According to revPBE, orthorhombic GeS in #62 (-1.2% biaxial strain in the (100) plane) has a calculated energy band gap of 0.84 eV. In experiments on unstrained GeS (Pnma), the band gap is 1.7 eV (approximate value).
At the r2SCAN level, AuInSb₂ in #115 shows a calculated energy band gap of 0.00 eV.
At the PBE level, cubic HfSrO₃ shows a calculated energy band gap of 3.73 eV. Measurements on it find a band gap of 6.1 eV (cubic perovskite).
At the HSE06@PBE level, AlGaInN₃ in #156 (+3.6% uniaxial strain along [0001], other dimensions held) shows a calculated energy band gap of 1.26 eV.
At the LDA level, CdZnSSe in P3m1 (at 2 GPa) shows a calculated energy band gap of 0.54 eV. Experiment gives Cd0.5Zn0.5S0.5Se0.5 (wurtzite, P63mc) a band gap of 2.43 eV (film, 300 K, optical transmission).
At the PBEsol level, Cs₂SiF₆ in #225 (at 10 GPa) shows a calculated energy band gap of 8.26 eV.
At the GW (G0W0 from PBE) level, TlI in F-43m shows a calculated energy band gap of 4.02 eV. As measured, TlI (Cmcm) has a band gap of 2.79 eV.
According to LDA, Pb₅Sn₃Si₄ in #156 has a calculated energy band gap of 0.00 eV.
At the HSE06@PBE level, LiAuTe in Fddd shows a calculated energy band gap of 1.84 eV.
At the TPSS level, Sn₂In₃AuAg₂ in #6 shows a calculated energy band gap of 0.00 eV.
According to revPBE, Hf₂ZrSr₃O₉ in #123 has a calculated energy band gap of 3.57 eV.
According to PBE, SnMgSeTe in #123 (-1.5% uniaxial strain along [110]) has a calculated energy band gap of 0.00 eV.